DFT results

When Ni3Nb in Pm-3n is calculated with DFT (LDA), the mean atomic volume is 11.8 Å³/atom. Experimentally, Ni3Nb (Pmmn) has a volume of 12.44 Å³/atom (diffraction).

When Al2RuNb in P4/mmm is calculated with hybrid DFT (HSE06), the mean atomic volume is 14.9 Å³/atom.

When SnScMg2 in P4/mmm (-1.2% (001) biaxial strain) is calculated with DFT (r2SCAN), the mean atomic volume is 21.3 Å³/atom.

We ran rev-vdW-DF2 on Pt2AgAu in P2/m (-1% biaxial strain in the (001) plane) and found that its mean atomic volume is 16.0 Å³/atom.

We ran hybrid DFT (HSE06) on Pb2SeTe in R3m and found that its mean atomic volume is 42.2 Å³/atom.

When PtSrBaI in P2_1/m is calculated with hybrid DFT (HSE06), the mean atomic volume is 35.8 Å³/atom.

When Cd2BeSTe2 in I-4m2 is calculated with rSCAN, the mean atomic volume is 27.5 Å³/atom.

We ran hybrid DFT (HSE06) on Ru3W5 in Cmmm and found that its mean atomic volume is 15.0 Å³/atom.

When AlScCs2Te4 in C2 is calculated with r2SCAN+D3(BJ), the mean atomic volume is 42.1 Å³/atom.

We ran WC on HfSi3C4 in Amm2 and found that its mean atomic volume is 11.7 Å³/atom.

We ran PET-MAD-S 1.6 (machine-learned potential) on PbSi3CGe3 in Pmm2 and found that its mean atomic volume is 20.4 Å³/atom.

When Pt7Hf in Fm-3m is calculated with GFN1-xTB (tight binding), the mean atomic volume is 18.3 Å³/atom.

We ran SevenNet-0 (machine-learned potential) on Al3CuNiCo in P3m1 (-1.6% (11-20) biaxial strain) and found that its mean atomic volume is 12.1 Å³/atom.

We ran DFT-PBEsol on YN2 in C2/c and found that its mean atomic volume is 12.3 Å³/atom.

We ran DFT-PBEsol on In2Zn3O6 in R3m and found that its mean atomic volume is 12.7 Å³/atom.

When PtIrSr2C2 in Pmmm is calculated with DFT-PBEsol, the mean atomic volume is 19.4 Å³/atom.